Simulation summary

B2 CoBe was studied in r2SCAN (remark: metallic, and in good metals electrons carry most of the heat), where its ratio of bulk modulus to shear modulus equals 1.75, its P-wave velocity VP equals 7.44 km/s, its vt equals 4.24 km/s, its average acoustic velocity equals 4.71 km/s, its Debye temperature equals 686 K and its κ_min equals 2.1 W/(m·K).
CsUO3Cl [#11] was studied in r2SCAN, where its ratio of bulk modulus to shear modulus equals 1.72, its P-wave velocity VP equals 2.86 km/s, its vt equals 1.64 km/s, its average acoustic velocity equals 1.82 km/s, its Debye temperature equals 190 K and its κ_min equals 0.42 W/(m·K).
CaScIn2 [#123] was studied in r2SCAN (remark: metallic, and in good metals electrons carry most of the heat), where its ratio of bulk modulus to shear modulus equals 2.08, its P-wave velocity VP equals 4.04 km/s, its vt equals 2.19 km/s, its average acoustic velocity equals 2.44 km/s, its Debye temperature equals 248 K and its κ_min equals 0.55 W/(m·K).
(NH4)2SrFe(CN)6 [#14] was studied in r2SCAN+rVV10, where its ratio of bulk modulus to shear modulus equals 3.26, its P-wave velocity VP equals 5.12 km/s, its vt equals 2.39 km/s, its average acoustic velocity equals 2.69 km/s, its Debye temperature equals 347 K and its κ_min equals 1.0 W/(m·K).
Within r2SCAN, Sr5Si2Bi [#140] (remark: metallic, and in good metals electrons carry most of the heat) is found to have a ratio of bulk modulus to shear modulus of 1.32, a P-wave velocity VP of 4.00 km/s, a vt of 2.45 km/s, an average acoustic velocity of 2.71 km/s, a Debye temperature of 249 K and a κ_min of 0.47 W/(m·K).
Within r2SCAN+rVV10, LaCrTe3 [#62] is found to have a ratio of bulk modulus to shear modulus of 1.79, a P-wave velocity VP of 3.94 km/s, a vt of 2.23 km/s, an average acoustic velocity of 2.48 km/s, a Debye temperature of 244 K and a κ_min of 0.51 W/(m·K).
Within r2SCAN, Ni5ZnP [#123] (remark: metallic, and in good metals electrons carry most of the heat) is found to have a ratio of bulk modulus to shear modulus of 2.37, a P-wave velocity VP of 6.16 km/s, a vt of 3.20 km/s, an average acoustic velocity of 3.58 km/s, a Debye temperature of 476 K and a κ_min of 1.4 W/(m·K).
Within r2SCAN, HfV6Sn6 [#191] (remark: metallic, and in good metals electrons carry most of the heat) is found to have a ratio of bulk modulus to shear modulus of 1.33, a P-wave velocity VP of 5.20 km/s, a vt of 3.19 km/s, an average acoustic velocity of 3.52 km/s, a Debye temperature of 398 K and a κ_min of 0.93 W/(m·K).
Y5ON4 [#71] was studied in r2SCAN (remark: metallic, and in good metals electrons carry most of the heat), where its ratio of bulk modulus to shear modulus equals 1.37, its P-wave velocity VP equals 7.47 km/s, its vt equals 4.55 km/s, its average acoustic velocity equals 5.02 km/s, its Debye temperature equals 614 K and its κ_min equals 1.6 W/(m·K).
Within r2SCAN, Fe2As3 [R-3c] (remark: metallic, and in good metals electrons carry most of the heat) is found to have a ratio of bulk modulus to shear modulus of 1.51, a P-wave velocity VP of 5.24 km/s, a vt of 3.11 km/s, an average acoustic velocity of 3.44 km/s, a Debye temperature of 407 K and a κ_min of 1.0 W/(m·K).
SrCa12Ag6 [#204] was studied in r2SCAN (remark: metallic, and in good metals electrons carry most of the heat), where its ratio of bulk modulus to shear modulus equals 2.97, its P-wave velocity VP equals 3.25 km/s, its vt equals 1.57 km/s, its average acoustic velocity equals 1.76 km/s, its Debye temperature equals 162 K and its κ_min equals 0.34 W/(m·K).
Within r2SCAN+rVV10, Cu2ZnGeTe3S [#8] is found to have a ratio of bulk modulus to shear modulus of 2.21, a P-wave velocity VP of 4.17 km/s, a vt of 2.22 km/s, an average acoustic velocity of 2.48 km/s, a Debye temperature of 254 K and a κ_min of 0.57 W/(m·K).
Within r2SCAN, Y12Ni6Si [Im-3] (remark: metallic, and in good metals electrons carry most of the heat) is found to have a ratio of bulk modulus to shear modulus of 2.44, a P-wave velocity VP of 4.19 km/s, a vt of 2.16 km/s, an average acoustic velocity of 2.41 km/s, a Debye temperature of 250 K and a κ_min of 0.57 W/(m·K).
1T-tantalum(IV) sulfide was studied in r2SCAN+rVV10 (remark: metallic, and in good metals electrons carry most of the heat), where its ratio of bulk modulus to shear modulus equals 1.41, its P-wave velocity VP equals 3.70 km/s, its vt equals 2.23 km/s, its average acoustic velocity equals 2.47 km/s, its Debye temperature equals 273 K and its κ_min equals 0.63 W/(m·K). When TaS2 (P-3m1) is measured, the Debye temperature is 165 K (1T, calorimetric, quenched with excess S; from T^3 term, counting one atom per mole, low-temperature heat capacity).
HfRhZnAl [#216] was studied in r2SCAN (remark: metallic, and in good metals electrons carry most of the heat), where its ratio of bulk modulus to shear modulus equals 4.16, its P-wave velocity VP equals 4.64 km/s, its vt equals 1.98 km/s, its average acoustic velocity equals 2.24 km/s, its Debye temperature equals 267 K and its κ_min equals 0.77 W/(m·K).
Within r2SCAN+rVV10, C10H8CdClN3S [#2] is found to have a ratio of bulk modulus to shear modulus of 3.07, a P-wave velocity VP of 3.41 km/s, a vt of 1.62 km/s, an average acoustic velocity of 1.83 km/s, a Debye temperature of 241 K and a κ_min of 0.73 W/(m·K).
Within r2SCAN, CaLaRh2N2 [#115] (remark: metallic, and in good metals electrons carry most of the heat) is found to have a ratio of bulk modulus to shear modulus of 2.45, a P-wave velocity VP of 5.36 km/s, a vt of 2.75 km/s, an average acoustic velocity of 3.08 km/s, a Debye temperature of 356 K and a κ_min of 0.91 W/(m·K).
RhPtB [#31] was studied in r2SCAN (remark: metallic, and in good metals electrons carry most of the heat), where its ratio of bulk modulus to shear modulus equals 3.66, its P-wave velocity VP equals 5.00 km/s, its vt equals 2.24 km/s, its average acoustic velocity equals 2.52 km/s, its Debye temperature equals 324 K and its κ_min equals 0.98 W/(m·K).
VNi4Al [#12] was studied in r2SCAN (remark: metallic, and in good metals electrons carry most of the heat), where its ratio of bulk modulus to shear modulus equals 2.60, its P-wave velocity VP equals 6.42 km/s, its vt equals 3.23 km/s, its average acoustic velocity equals 3.63 km/s, its Debye temperature equals 482 K and its κ_min equals 1.4 W/(m·K).
NbMnRu2 [#123] was studied in r2SCAN (remark: metallic, and in good metals electrons carry most of the heat), where its ratio of bulk modulus to shear modulus equals 2.04, its P-wave velocity VP equals 6.18 km/s, its vt equals 3.37 km/s, its average acoustic velocity equals 3.75 km/s, its Debye temperature equals 456 K and its κ_min equals 1.2 W/(m·K).
Within r2SCAN, Ni5Pd [#59] (remark: metallic, and in good metals electrons carry most of the heat) is found to have a ratio of bulk modulus to shear modulus of 2.26, a P-wave velocity VP of 5.82 km/s, a vt of 3.07 km/s, an average acoustic velocity of 3.43 km/s, a Debye temperature of 455 K and a κ_min of 1.3 W/(m·K).
Within r2SCAN+rVV10, CsDy(C2O4)(SO4)·H2O [#14] is found to have a ratio of bulk modulus to shear modulus of 1.93, a P-wave velocity VP of 4.17 km/s, a vt of 2.31 km/s, an average acoustic velocity of 2.58 km/s, a Debye temperature of 326 K and a κ_min of 0.88 W/(m·K).
SnSb (tin antimonide) [#107] was studied in r2SCAN+rVV10 (remark: metallic, and in good metals electrons carry most of the heat), where its ratio of bulk modulus to shear modulus equals 1.76, its P-wave velocity VP equals 3.61 km/s, its vt equals 2.06 km/s, its average acoustic velocity equals 2.29 km/s, its Debye temperature equals 220 K and its κ_min equals 0.45 W/(m·K). Measurements on SnSb (rhombohedral, incommensurately modulated superlattice, R-3m) find a Debye temperature of 208 K (calorimetric, specific heat).
Fe2Ni8Al [#12] was studied in r2SCAN (remark: metallic, and in good metals electrons carry most of the heat), where its ratio of bulk modulus to shear modulus equals 2.26, its P-wave velocity VP equals 6.15 km/s, its vt equals 3.25 km/s, its average acoustic velocity equals 3.63 km/s, its Debye temperature equals 487 K and its κ_min equals 1.4 W/(m·K).